r2SCAN gives Li8SnGeO8 (Amm2) (applied [010]–[001] shear of +1.5%) an electron effective mass m* of 0.61 m_e.

MACE-MPA-0 (machine-learned potential) predicts that bcc iron ((110) plane strained biaxially by +2%) has an energy relative to the unstrained structure of 11.07 meV per atom and a direction-averaged in-plane stress σip (positive for tension) of 7.179 GPa.

HSE06 predicts that BaLaFeSnO6 (Pc) (remark: not the ground state) has a VRH shear modulus G of 79.02 GPa, a Young's modulus (Voigt–Reuss–Hill average) of 204.1 GPa, a largest on-site spin moment of 4.171 μB, a νH of 0.291, a longitudinal acoustic velocity (polycrystalline average) of 6.233 km s⁻¹ and an isotropic aggregate VS of 3.381 km s⁻¹.

PBEsol gives Ba3Hg4Ge2 (C2/m) an atomic volume of 30 Å3/atom.

PBEsol+SOC gives cubic Laves phase EuRh2 a net spin moment of 2.1 μB per atom.

r2SCAN gives RaAg2SiSe4 (I222) a length of lattice vector a of 6.946 Å, a lattice parameter b of 7.450 Å, a unit-cell parameter c of 8.494 Å, a crystallographic density Dx of 5.937 g/cm3 and a ⟨dNN⟩ of 2.506 Å.

rev-vdW-DF2 gives HfZrTi2Te8 (P2/m) (uniaxial strain ε = -0.75% along [100]) an electronic density of states near the Fermi level (within about 0.4 eV) of 0.443 states/eV per atom, an energy relative to the unstrained structure of 0.399 meV per atom and a uniaxial tensile stress (negative in compression) of -0.572 GPa.

PET-OMat-S (machine-learned potential) gives Ni6Cu2Sn4BiSb (P1) a formation energy per atom of -0.1 eV per atom.

HSE06 predicts that SrGaAlSe4 (P4/nbm) has a formation energy per atom of -1.3 eV per atom.

When unstrained YN (Fm-3m) is measured, the volume is 14.65 Å³/atom (diffraction). LDA gives rock-salt YN (Fm-3m) (-0.8% biaxial strain in the (110) plane) an atomic volume of 14 Å3/atom.

r²SCAN+D3(BJ) predicts that C6HBr2N3O6 (C2) (remark: doubtful) has an electron effective mass m* of 4.01 m_e.

PET-OMat-S (machine-learned potential) gives Cu3Pb (R-3m) a lowest optical phonon frequency at Γ (imaginary shown as negative) of 43.99 1/cm.

r2SCAN gives Ni4B3 (Pnma) a longest Ni bond length in the first coordination shell of 2.607 Å.

PBEsol gives GeSi3 (P-4m2) (in the SnSi3 lattice) a bulk modulus B of 49 GPa.

PBEsol gives HfTaAl (P63/mmc) (remark: without LO-TO splitting) a highest Γ-point phonon frequency of 343 1/cm.

rev-vdW-DF2 predicts that Sn3WSe8 (R-3m) (remark: doubtful: the average over energy may be far from the value at the Fermi level itself, and can even change the other way) has an electronic density of states near the Fermi level (within about 0.4 eV) of 0.533 states/eV per atom.

PBEsol predicts that Sc4InN5 (I4/m) has an atomic volume of 11 Å3/atom.

TASK predicts that MnV5B8 (C2) ((100) plane strained biaxially by -1%) (remark: doubtful) has a net spin moment of 0.2 μB per atom.

MACE-MPA-0 (machine-learned potential) gives MgLuPd4In2 (R-3m) a VRH shear modulus G of 24.75 GPa, a Young's modulus (Voigt–Reuss–Hill average) of 68.60 GPa, an elastic stiffness constant C11 of 157.3 GPa, an elastic stiffness constant C12 of 81.77 GPa, an elastic stiffness constant C13 of 61.83 GPa and an elastic stiffness constant C33 of 177.9 GPa.

As measured, Mg2SiO4 (forsterite, Pnma) has a band gap of 8.7 eV (300 K, normal-incidence specular reflectance). PBEsol predicts that magnesium orthosilicate (Mg2SiO4) (P-3m1) has a theoretical lowest direct bandgap of 4.681 eV.

vdW-DF gives KRuO3 (P21/c) (remark: doubtful: the k-mesh, or the interpolation on it, may be too coarse) a largest on-site spin moment of 0.149 μB.

r2SCAN gives strontium pyroniobate (Sr2Nb2O7) (C2/m) a formation energy per atom of -3.2 eV per atom.

rVV10 predicts that C6H4Br2O2Se (Pc) (at 2 GPa) (remark: doubtful) has an electron effective mass m* of 0.91 m_e.

PBEsol predicts that NaMgSb (P4/nmm) (uniaxial strain ε = +2% along [110]) has a lowest optical phonon frequency at Γ (imaginary shown as negative) of 73.34 1/cm.

mBJ predicts that Ag3InP2O8 (C2/m) has an electron effective mass m* of 0.50 m_e.

HSE06 gives Au5Pd2Zn (I4/mmm) (remark: doubtful: it includes the strain energy of another functional's geometry) a formation energy per atom of -0.2 eV per atom.

HSE06 predicts that TaMnPd6 (P4/mmm) (at 5 GPa) has an electronic density of states near the Fermi level (within about 0.2 eV) of 0.198 states/eV per atom, a spin polarization near the Fermi level of 17.93 % and a largest on-site spin moment of 4.469 μB.

SCAN gives Ge3Bi4 (P-43m) (2 GPa) an electronic density of states near the Fermi level (within about 0.2 eV) of 0.167 states/eV per atom.

r2SCAN predicts that Cu4In2Al2S6TeSe (P1) (2 GPa) has an electron effective mass m* of 0.19 m_e.

HSE06+D3(BJ) gives C8H14O4 (P1) (remark: doubtful: the cell may not be fully relaxed) a theoretical lowest direct bandgap of 6.907 eV and a mh* (harmonic average over directions) of 3.072 m_e.

r2SCAN gives InB4N3P2 (R3m) an electronic density of states near the Fermi level (within about 0.2 eV) of 0.068 states/eV per atom.

PBEsol gives Ir3Co4 (Imm2) (remark: not the ground state) an electronic density of states near the Fermi level (within about 0.2 eV) of 1.335 states/eV per atom, a spin polarization near the Fermi level of -12.01 % and a largest on-site spin moment of 1.573 μB.